Ta2VTi2C5 (R-3m), +3% biaxial strain parallel to (0001) / DFT (PBE) / electronic DOS in a window of about ±0.2 eV centered on the Fermi energy 0.399 states/eV per atom / strain-induced change in total energy 32.28 meV atom⁻¹ / average in-plane stress (tensile positive) 15.86 GPa
SiGe (C2/m), +1.5% biaxial strain in the (100) plane, other dimensions held / DFT (PBEsol) (remark: doubtful) / CBM effective mass 0.10 m0
AlGaP2 (P-4m2), -2.25% uniaxial strain along [110] / GFN1-xTB (tight binding) / volume 21.8 Å^3/atom
CdK2Se2O6 (R-3m) / revTPSS / volume 16.6 Å^3/atom [observed: volume 16.14 Å³/atom (298 K, diffraction)]
M'-type TaYO4, -0.8% biaxial strain parallel to (001) / DFT (PBE) / longest center-to-vertex distance in the O coordination polyhedron 1.995 Å / out-of-plane strain ε⊥ for the (001) orientation 0.527 %
AlCuCl2Br2 (Cm) / PBE+D3(BJ) / shortest Cl nearest-neighbour distance 2.266 Å / longest center-to-vertex distance in the Cl coordination polyhedron 2.373 Å
LaMg7 (P4/mmm), -2% biaxial strain parallel to (001) / PBE+D4 / volume 24.8 Å^3/atom
cubic diamond (C) / DFT (PBE) / computed Eg 4.14 eV [observed: band gap 5.5 eV (diamond, bulk)]
PdPtGeSi (Pm) / SevenNet-l3i5 (machine-learned potential) (remark: without LO-TO splitting) / highest-frequency Γ mode without LO–TO splitting 351 cm^-1
2H-Si, -2.25% biaxial (0001) strain at constant perpendicular cell length / SCC-DFTB (tight binding) / computed direct band gap 1.556 eV [observed: unstrained Si (phase not stated): smallest direct gap 3.4 eV (4.2 K, at the Γ point)]
ZrMoS4 (P-6m2) / PBE+D3(BJ) / volume 19.3 Å^3/atom
Ir3PtSi4 (P4mm) / DFT (PBEsol) (remark: doubtful: it includes the strain energy of another functional's geometry) / formation energy -0.53 eV atom⁻¹
CuCsF2 (R-3m) / PET-MAD-S 1.6 (machine-learned potential) / formation energy -1.79 eV atom⁻¹
GaNaTe2 (I-42d) / DFT (PBEsol) / volume 33.1 Å^3/atom
GaAl3O6 (R3) / DFT (PBEsol) / harmonic average of the effective mass of holes over crystal directions 1.713 m0
Sr3HfF10 (Pmmm) / DFT (PBE) (remark: doubtful) / harmonic average of the effective mass of holes over crystal directions 3.129 m0
Hf2SnZrSi2O12 (C2), uniaxially strained by -3% along [010], zero transverse strain / PET-OMAD-S (machine-learned potential) / strain-induced change in total energy 5.168 meV atom⁻¹ / uniaxial stress σ (positive in tension) -2.645 GPa
SnSi2O6 (C2), +2.4% biaxial (100) strain at constant perpendicular cell length / revPBE+D3(BJ) / CBM effective mass 0.61 m0
HfAl2PbO6 (Imm2) / HSE06@PBE / computed direct band gap 4.653 eV
NaFeAs (P4/nmm), +1% uniaxial strain along [001] / DFT (PBE) (remark: doubtful; without LO-TO splitting) / highest-frequency Γ mode without LO–TO splitting 297 cm^-1 [observed: unstrained NaFeAs (P4/nmm): highest zone-centre phonon 281 cm⁻¹ (single crystal, polarised Raman scattering)]
Al3SbAs2 (P3m1), +4.5% shear, axes [11-20] and [1-100] / DFT (PBEsol) / strain-induced change in total energy 6.014 meV atom⁻¹ / shearing stress 1.716 GPa
AlTi6SiC4 (P-6m2), +1% biaxial strain parallel to (0001) / PET-OMAD-S (machine-learned potential) / volume 12.3 Å^3/atom
In5ScN6 (P31m) / DFT (PBEsol) / CBM effective mass 0.13 m0
Al5Cu3AuAg (Cm), -3% biaxial strain parallel to (100) / PET-OMat-S (machine-learned potential) / volume 15.0 Å^3/atom
MgHF (F-43m) / DFT-LDA / lowest ω_opt(Γ) (< 0 if imaginary) 292.3 cm^-1 / ⟨ε∞⟩ 3.010 / mean long-wavelength refractive index 1.735 / double refraction (ne − no) 0.000
fluorite-type Ga2Pt, in the unit cell of PtAl2 / DFT (PBEsol) / bulk modulus K 139 GPa
InGaSe2 (P63mc), -1% biaxial strain in the (0001) plane / PBE+D3(BJ) / unit-cell parameter a 3.851 Å / lattice parameter c 16.48 Å / density 5.376 g/cm3 / average nearest-neighbor distance 2.561 Å / shortest Ga nearest-neighbour distance 2.505 Å / longest center-to-vertex distance in the Ga coordination polyhedron 2.614 Å
Sn2SSe (R-3m) / DFT-LDA (remark: doubtful: it includes the strain energy of another functional's geometry) / formation energy -0.47 eV atom⁻¹
Co8BaP4 (I4/m) / DFT (PBE) / unit-cell parameter a 9.793 Å / lattice parameter c 3.608 Å
Ru2Si (P6_3/mmc) / DFT-LDA / volume 12.8 Å^3/atom
brannerite-type ZnV2O6 (C2/m) / HSE06 hybrid DFT / computed Eg 3.58 eV [observed: band gap 2.09 eV (powder, diffuse reflectance)]
Cs2Sn2Br3I3 (Pmmm) / DFT (PBE) / unit-cell parameter a 5.887 Å / unit-cell parameter b 6.147 Å / lattice parameter c 12.65 Å / density 4.078 g/cm3 / average nearest-neighbor distance 3.265 Å / shortest Cs nearest-neighbour distance 4.219 Å